Computed values

| Crystal | Symmetry | Case | Method | Result | measured |
|---|---|---|---|---|---|
| MgZn3Te4 | Amm2 | Ag substituting for Zn (site 2 of 2), 1 in 12 | rMS-RPBEl | calculated widest gap in the density of states around EF 1.379 eV; calculated gap between the highest occupied and lowest unoccupied levels 0.000 eV | undoped MgZn3Te4 (alloy, F-43m): band gap 2.4 eV (UV-vis-NIR transmittance) |
| Ti3VCN3 | R3m | O replacing N (site 2 of 3), site fraction 1/12 | DFT (PBEsol) | mean density of states in a window of roughly ±0.4 eV centred on EF 0.399 states/eV per atom | - |